DFT results

## Cd3Zn2Se3STe [Cm], -1% [010] uniaxial strain
hybrid DFT (HSE06) results
length of lattice vector a: 22.16 Å
unit cell dimension b: 4.184 Å
length of lattice vector c: 5.987 Å
density ρ: 5.369 g cm⁻³
average nearest-neighbor distance: 2.517 Å
shortest Cd–neighbor distance in the first coordination shell: 2.557 Å

## intermetallic Hf2MoAg [P4/mmm]
PET-MAD-S 1.6 (machine-learned potential) results
GH: 53.52 GPa
Young's modulus (Voigt–Reuss–Hill average): 140.3 GPa
C11: 195.4 GPa
C12: 109.7 GPa
C13: 84.08 GPa
C33: 175.1 GPa

## Al3NPAs [Imm2], -2% (001) biaxial strain
hybrid DFT (HSE06) results
calculated minimum direct band gap: 0.901 eV

## CaCl2-type platinum(IV) oxide, -1.5% [001] uniaxial strain
SG4 results
volume: 11 Å^3/atom

## cesium bromide [R3m]
DFT (PBEsol) results
transverse wave speed cT in a polycrystalline solid: 1.167 km/s
elastic Debye temperature θD: 108.2 K
experiment: CsBr (CsCl type, Pm-3m): transverse speed of sound 1.408 km/s (single crystal, 298 K, Hill average of single-crystal constants, ultrasonic pulse); CsBr (Pm-3m): Debye temperature 145 K (single crystal, calorimetric, specific heat at 1.7-20 K)

## BaPtSe6 [P-1]
DFT (r2SCAN) results
remark: doubtful
static k value: 10

## Pb3Sn2S2Se3 [R3m]
HISS+SOC results
remark: doubtful: the cells may differ in a second way, such as a distortion that only some of them made, so their differences needn't come from the stated change
calculated minimum direct band gap: 0.587 eV

## BaSrCu2Ga2 [P-3m1]
DFT-LDA results
density of states within about 0.2 eV of the Fermi energy: 0.836 states/eV per atom

## GaAl3N4 [R-3m], -1% biaxial strain in the (0001) plane
DFT (r2SCAN) results
strain-induced change in total energy: 4.162 meV per atom
⟨σ∥⟩ (tension positive): -7.655 GPa

## PbSc2GeO6 [R3]
hybrid DFT (HSE06) results
calculated minimum direct band gap: 3.605 eV

## Ba2SrAl2MoO9 [P-3m1]
DFT (r2SCAN) results
formation energy: -3.0 eV atom⁻¹

## RbCd2BO3BrCl [R3]
DFT (PBEsol) results
bulk modulus K: 23 GPa

## MgCd3Se4 [P-43m]
DFT (PBEsol) results
remark: doubtful
average electronic part of the relative permittivity: 6.861
static refractive index n(0) averaged over directions: 2.619

## intermetallic ScRhNiIn [F-43m]
HSEsol results
calculated bandgap energy: 0.0 eV

## intermetallic ZrTiAg [I4mm], +2% [100] uniaxial strain, lateral dimensions fixed
DFT-LDA results
calculated bandgap energy: 0.0 eV

## beryllium telluride [P42/mnm], +2% [110] uniaxial strain
DFT (r2SCAN) results
volume: 24 Å^3/atom